Simulation summary

Task: estimate the PBEsol result for AlGa5N6 [P31m] (+1.5% biaxial strain in the (0001) plane).
Answer: mean atomic volume 11 Å³/atom

Q: What does vdW-DF give for LaRh2As2 [P4/nmm] (+0.75% biaxial strain in the (001) plane)?
A: The mean atomic volume is 20 Å³/atom.

Task: estimate the PBE result for ordered PbSe0.25S0.75 [Pm-3m] (-1.2% biaxial strain in the (001) plane).
Answer: mean atomic volume 27 Å³/atom

Q: What does PBEsol give for NbO4V [Cmmm] (remark: not the ground state)?
A: The mean atomic volume is 11 Å³/atom.

Task: estimate the PBEsol result for ordered Zr0.4Ti0.6N [I4/mmm].
Answer: mean atomic volume 10 Å³/atom

Task: estimate the PET-OMat-S (machine-learned potential) result for O9TeW2 [Imma] (Imma order with 67% unlike pairs).
Answer: mean atomic volume 15 Å³/atom

Q: What does PET-OMat-S (machine-learned potential) give for Bi2LaLi [P4/nmm] (-0.75% uniaxial strain along [110])?
A: The mean atomic volume is 29 Å³/atom.

Task: estimate the PET-OMat-S (machine-learned potential) result for CdGeNP [P3m1].
Answer: mean atomic volume 19 Å³/atom

Task: estimate the LDA result for ordered PbZr0.5Ti0.5O3 [Amm2].
Answer: mean atomic volume 13 Å³/atom

Task: estimate the rigid-ion Morse (force field) result for ordered Sn0.25Ge0.75O2 [Pmmm] (-3% biaxial strain in the (001) plane).
Answer: mean atomic volume 10 Å³/atom

In experiments on unstrained FePt3 (Pm-3m), the volume is 14.42 Å³/atom (diffraction).
Task: estimate the MEAM (force field) result for FePt3 [P4/mmm] (+1.6% uniaxial strain along [001]).
Answer: mean atomic volume 14 Å³/atom

Q: What does PBEsol give for 2H-GaSb?
A: The mean atomic volume is 29 Å³/atom.